{"compound": "Mg3TaO4", "space_group": "Cmmm", "method": "PBEsol", "DOS near EF (about ±0.4 eV) [states/eV per atom]": 0.302}
{"compound": "Ni3AuSn2 intermetallic", "space_group": "P6_3/mmc, No. 194", "method": "r2SCAN", "remark": "doubtful", "DOS near EF (about ±0.4 eV) [states/eV per atom]": 0.508}
{"compound": "Fe2O3", "space_group": "Ia-3", "method": "PBEsol", "remark": "doubtful", "DOS near EF (about ±0.4 eV) [states/eV per atom]": 0.961, "near-EF spin polarization [%]": -33.11, "largest atomic spin magnetic moment [Bohr magnetons]": 3.098, "measured": "ordered moment 4.02 μB (for Fe, 10 K, neutron powder diffraction)"}
{"compound": "V2FePt9 intermetallic", "space_group": "P4/mmm, No. 123", "method": "HSE06", "DOS near EF (about ±0.4 eV) [states/eV per atom]": 0.408, "near-EF spin polarization [%]": -1.45, "largest atomic spin magnetic moment [Bohr magnetons]": 3.860}
{"compound": "manganese iridium oxide (MnIr3O8)", "space_group": "R-3m, No. 166", "system": "uniaxial strain ∥ [11-20]: +2%, transverse dimensions constant", "method": "MS-B86bl", "DOS near EF (about ±0.4 eV) [states/eV per atom]": 0.649, "near-EF spin polarization [%]": 4.36, "largest atomic spin magnetic moment [Bohr magnetons]": 3.071}
{"compound": "ordered InAs0.5P0.5", "space_group": "P4/nmm, No. 129", "method": "vdW-DF3-opt2", "DOS near EF (about ±0.4 eV) [states/eV per atom]": 0.470}
{"compound": "niobium tungsten nickel silicide (NbW3NiSi7)", "space_group": "Pmm2, No. 25", "method": "LDA", "DOS near EF (about ±0.4 eV) [states/eV per atom]": 0.531}
{"compound": "V10Fe intermetallic", "space_group": "C2/m, No. 12", "method": "TM", "DOS near EF (about ±0.4 eV) [states/eV per atom]": 1.323}